Calculations on w-aluminum nitride (under 10 GPa) with PBE yield a static ε_r of 8.3. Experiment gives AlN (hexagonal, P63mc) at ambient pressure a static permittivity of 8.5.

Calculations on SnPtS4 in C2/m (-1.5% biaxial strain in the (001) plane) with PBE+D3(BJ) yield a static ε_r of 15.9.

With PBE, we obtain for aluminum fluoride in Pm-3m, No. 221 (relaxed from the R32 structure) a static ε_r of 4.9. In experiments on AlF3 (R-3c), the static permittivity is 6.

Calculations on MgZnTe2 in P3m1, No. 156 (-1.6% isotropic strain within the (0001) plane) with PBEsol yield a static ε_r of 9.5.

Calculations on Ca2H2ClBr in P4mm, No. 99 (-2% isotropic strain within the (001) plane) with PBE+D3(BJ) yield a static ε_r of 8.3.

Calculations on ScAl3N4 in Pm-3m, No. 221 with PBEsol yield a static ε_r of 33.8. Measurements on Sc0.25Al0.75N (alloy, wurtzite, P63mc) find a static permittivity of 22 (film, along c, 300 K, capacitance-voltage).

Calculations on SnSiO4 in Cmmm, No. 65 ((001) biaxial strain, ε_∥ = -3%, ε_⊥ = 0) with PBE yield a static ε_r of 12.9.

Calculations on zinc metastannate in R32, No. 155 (under 5 GPa) with PBEsol yield a static ε_r of 13.6.

Calculations on monoclinic lithium metaborate (under uniaxial strain of -0.75% in the [001] direction) with PBEsol yield a static ε_r of 5.4.

Calculations on Be4Se3S in P-43m (-1% biaxial strain in the (111) plane) with PBE yield a static ε_r of 7.6.

With PBE, we obtain for ZnTe in F-43m (remark: doubtful) a static ε_r of 12.1. As measured, it has a static permittivity of 9.86 (298 K).

With PBEsol+D3(BJ)-ATM, we obtain for rock-salt MgS in Fm-3m a static ε_r of 13.4. Measurements on it find a static permittivity of 11 (rock salt).

With r2SCAN, we obtain for spinel Y2CdS4 in Fd-3m (+0.5% biaxial strain in the (001) plane) a static ε_r of 13.1.

With PBEsol, we obtain for LiCuCl2 in Pmn2_1, No. 31 a static ε_r of 5.5.

With PBE, we obtain for Sn3SiO8 in Cmmm, No. 65 (under uniaxial strain of +2% in the [001] direction) (remark: doubtful) a static ε_r of 14.3.

With PBEsol, we obtain for NaCl-type potassium iodide a static ε_r of 5.4. As measured, it has a static permittivity of 5.1 (cubic).

Calculations on Ba2GaTaO6 in Fm-3m, No. 225 with PBEsol yield a static ε_r of 27.3.

With PBEsol, we obtain for zinc-blende GeC in F-43m (-1.5% biaxial strain in the (110) plane) a static ε_r of 10.8.

With PBE, we obtain for K2NiF4-type dicalcium silicate in I4/mmm, No. 139 a static ε_r of 17.4.

With PBE, we obtain for MgCd2S3 in I-4m2, No. 119 a static ε_r of 8.8.

Calculations on zirconium tetrachloride in P2/c, No. 13 (uniaxial [010] strain of -4.5%, laterally clamped) with PBE+D3(BJ) yield a static ε_r of 6.6.

Calculations on Sc2InAlN4 in P2/m with LDA yield a static ε_r of 47.8.

Calculations on MgCdTe2 in P3m1, No. 156 with PBEsol (remark: doubtful) yield a static ε_r of 9.4.

Calculations on Sn4Se5S3 in Cm, No. 8 with PBE+D3(BJ) (remark: doubtful) yield a static ε_r of 19.2.